Calculated properties

Formula  Symmetry  Case  Method  Mean atomic volume [Å³ per atom]  measured
4H-SnS2  P63mc  -3.6% uniaxial strain along [11-20]  r2SCAN+D3(BJ)  22.6  -
Y2FeZnC  P4/mmm, no. 123  -  PET-OMat-S (machine-learned potential)  18.0  -
TaRhCo4  F-43m  -  r2SCAN+rVV10  12.2  -
B2Cl3I3  Pm, no. 6  -  rVV10  32.4  -
Ta2Nb7  C2/m, no. 12  (100) plane strained biaxially by -2%  DFT (PBEsol)  17.4  -
RhRuAl2  Fm-3m, no. 225  -  DFT (r2SCAN)  13.2  -
niobium trialuminide  P4/mmm, no. 123  -  DFT (r2SCAN)  16.5  -
Cd5SSe2Te2  I4mm, no. 107  -  DFT (r2SCAN)  25.0  -
LiO  P42/mnm  +0.8% uniaxial strain along [100]  DFT (PBEsol)  9.6  unstrained LiO (P63/mmc): volume 8.37 Å³/atom (diffraction)
Mo2TeSe3  C2/m, no. 12  -  BEEF-vdW  23.6  -
SrCaAs2  P-6m2, no. 187  -  BEEF-vdW  29.7  -
AlB2-type vanadium diboride  -  -  PET-MAD-S 1.6 (machine-learned potential)  7.7  volume 7.93 Å³/atom (295 K, diffraction)